{"compound": "rhombohedral strontium cobalt manganese oxide (SrCoMn3O8)", "space_group": "R-3m", "method": "PBE+U", "formation energy [eV/atom]": -2.05}
{"compound": "trigonal C8Si7Ti", "space_group": "P3m1", "method": "DFT (LDA)", "formation energy [eV/atom]": -0.21}
{"compound": "rhombohedral Ni3Au intermetallic", "space_group": "R-3m", "method": "DFT-r2SCAN", "remark": "doubtful: it includes the strain energy of another functional's geometry", "formation energy [eV/atom]": 0.19}
{"compound": "CsCl-type AgZn", "method": "DFT-PBEsol", "formation energy [eV/atom]": -0.06, "experiment": "formation enthalpy -6.27 kJ/mol (β-brass (B2), 298 K)"}
{"compound": "orthorhombic Ge2O8SnZr", "space_group": "Cmmm", "method": "SCAN", "formation energy [eV/atom]": -2.28}
{"compound": "Sb2Se2Te", "space_group": "R-3m", "method": "r²SCAN+D3(BJ)", "formation energy [eV/atom]": -0.19}
{"compound": "rhombohedral tungsten cobalt nickel silicide (W2CoNiSi2)", "space_group": "R-3m", "method": "SevenNet-l3i5 (machine-learned potential)", "formation energy [eV/atom]": 0.05}
{"compound": "In5As3Sb2", "space_group": "R3m", "method": "DFT-PBEsol", "formation energy [eV/atom]": -0.14}
{"compound": "orthorhombic magnesium zinc oxide (MgZn2O3)", "space_group": "Imm2", "method": "DFT (LDA)", "remark": "doubtful: it includes the strain energy of another functional's geometry", "formation energy [eV/atom]": -2.07}
{"compound": "tetragonal lithium zinc antimonide (LiZnSb)", "space_group": "P4/nmm", "method": "rSCAN", "remark": "doubtful: it includes the strain energy of another functional's geometry", "formation energy [eV/atom]": -0.39}
{"compound": "GaB4P5", "space_group": "Cm", "method": "DFT-PBE", "remark": "doubtful: it includes the strain energy of another functional's geometry", "formation energy [eV/atom]": -0.28}
{"compound": "hexagonal tantalum titanium sulfide (TaTiS4)", "space_group": "P-6m2", "method": "PET-OMat-S (machine-learned potential)", "remark": "doubtful: it includes the strain energy of another functional's geometry", "formation energy [eV/atom]": -1.08}
{"compound": "rhombohedral C3Hf2NZr2", "space_group": "R-3m", "method": "DFT-PBE", "remark": "doubtful: it includes the strain energy of another functional's geometry", "formation energy [eV/atom]": -1.20}
{"compound": "cubic O4SZn", "space_group": "F-43m", "method": "SevenNet-0 (machine-learned potential)", "formation energy [eV/atom]": -1.40, "experiment": "O4SZn (Pnma): formation enthalpy -980.1 kJ/mol, or -1.693 eV/atom (powder, 298.15 K, calorimetry)"}
{"compound": "Zr2Se3S", "system": "sheet", "method": "DFT-PBEsol", "formation energy [eV/atom]": -1.38}
{"compound": "tetragonal CdLiBi intermetallic", "space_group": "P4/nmm", "method": "DFT-r2SCAN", "formation energy [eV/atom]": -0.26}
{"compound": "triclinic FeGe4O16Zn7", "space_group": "P-1", "method": "PBE+U", "formation energy [eV/atom]": -1.89}
{"compound": "As2Se3", "system": "sheet", "method": "DFT-PBE", "formation energy [eV/atom]": -0.12}
{"compound": "monoclinic hafnium niobium nitride (HfNb2N3)", "space_group": "P2/m", "method": "DFT-r2SCAN", "formation energy [eV/atom]": -1.45}
{"compound": "InNaO", "space_group": "P4/mmm", "method": "RPBE", "formation energy [eV/atom]": -0.88}
{"compound": "trigonal Br2Ca6ClSb3", "space_group": "P31m", "method": "DFT-PBEsol", "formation energy [eV/atom]": -1.44}
{"compound": "Hg5SeTe4", "space_group": "I4/mmm", "method": "revTPSS", "remark": "doubtful: it includes the strain energy of another functional's geometry", "formation energy [eV/atom]": -0.03}
{"compound": "TaWC2", "space_group": "Pmm2", "method": "LAK", "formation energy [eV/atom]": -0.14}
{"compound": "trigonal Cu3Al intermetallic", "space_group": "P-3m1", "method": "DFT-PBE", "formation energy [eV/atom]": -0.05, "experiment": "Cu3Al (phase not stated): formation enthalpy -16.8 kcal/mol (298 K)"}
{"compound": "monoclinic AsIn4N3", "space_group": "Cm", "method": "LAK", "remark": "doubtful: it includes the strain energy of another functional's geometry", "formation energy [eV/atom]": -0.04}
{"compound": "hexagonal ScRe6Sn6 intermetallic", "space_group": "P6/mmm", "method": "DFT-PBEsol", "remark": "doubtful: it includes the strain energy of another functional's geometry", "formation energy [eV/atom]": 0.24}
{"compound": "trigonal ordered TiS0.5Se1.5", "space_group": "P3m1", "method": "TPSS", "remark": "doubtful: it includes the strain energy of another functional's geometry", "formation energy [eV/atom]": -1.20}
{"compound": "hexagonal iron niobium sulfide (FeNbS4)", "space_group": "P-6m2", "method": "SCAN", "remark": "doubtful: it includes the strain energy of another functional's geometry", "formation energy [eV/atom]": -0.75}
{"compound": "tetragonal PtCuAl4 intermetallic", "space_group": "I422", "method": "DFT-r2SCAN", "remark": "doubtful: it includes the strain energy of another functional's geometry", "formation energy [eV/atom]": -0.46}
{"compound": "rutile GeO2", "method": "DFT-r2SCAN", "remark": "doubtful: it includes the strain energy of another functional's geometry", "formation energy [eV/atom]": -1.86, "experiment": "formation enthalpy -580.2 kJ/mol (crII, 298.15 K)"}
{"compound": "cubic NiTi2 intermetallic", "space_group": "Fm-3m", "method": "SevenNet-0 (machine-learned potential)", "formation energy [eV/atom]": -0.17, "experiment": "NiTi2 (Fd-3m): formation enthalpy -20 kcal/mol, or -0.289 eV/atom (298 K)"}
{"compound": "monoclinic cobalt platinum nickel silicide (CoPt3Ni4Si8)", "space_group": "Pm", "method": "PET-OMat-S (machine-learned potential)", "formation energy [eV/atom]": -0.54}